compound	symmetry	case	theory	result	experiment
orthorhombic In$_2$Ga$_2$PAs$_2$Sb	Pmm2	-	LDA	energy relative to the composition-weighted average of In$_4$PAs$_2$Sb and Ga$_4$PAs$_2$Sb in their Pmm2 forms 19.38 meV atom⁻¹	-
monoclinic In$_4$P$_3$As	Pm	germanium substituting for phosphorus (Ge$_{\mathrm{P}}$) (site 3 of 3), 1 in 12	PET-OMat-S (machine-learned potential)	substitutional energy 1.14 eV	-
trigonal K$_6$SO$_5$	P31m	-	PBE	mass per unit volume 2.295 g/cc; average nearest-neighbor distance 2.179 angstrom; a-axis length 7.428 angstrom; cell parameter along the c axis 5.248 angstrom; mean nearest-neighbour (NN) separation for sulfur 1.694 angstrom; mean nearest-neighbour (NN) separation for oxygen 1.574 angstrom	-
Ga2AlNP2	Cm	(010) surface, 7.3 Å film	PBE0@PBE	ionization energy 6.41 eV	-
monoclinic Pb$_3$As$_2$O$_8$	C2	-	SevenNet-0 (machine-learned potential)	V/N 16.7 Å^3/atom	Pb3As2O8 (P21/c): volume 15.04 Å³/atom (diffraction)
ilmenite-type zinc metastannate	-	(0001) slab, 9.5 Å film	PBE	electron affinity χ 4.95 eV	-
orthorhombic Mg$_3$ZnO$_4$	Cmmm	neutral zinc vacancy (V$_{\mathrm{Zn}}$), under -1% of biaxial strain in the (001) plane ({110} on the underlying cubic axes), 32-atom cell, from the pure elements	PBEsol	formation energy E$_f$ 5.22 eV	-
monoclinic NbWS$_2$Se$_2$	Pm	arsenic substituting for selenium (As$_{\mathrm{Se}}$) (site 4 of 4), 12.5% As	PBE+D3(BJ)	a-axis length 5.688 angstrom; b lattice parameter 3.286 angstrom; cell parameter along the c axis 12.26 angstrom; ⟨d⟩ from the doped site to its 3 NNs 2.560 angstrom; ΔV$_{atom}$/V$_{atom}$ -0.976 %	-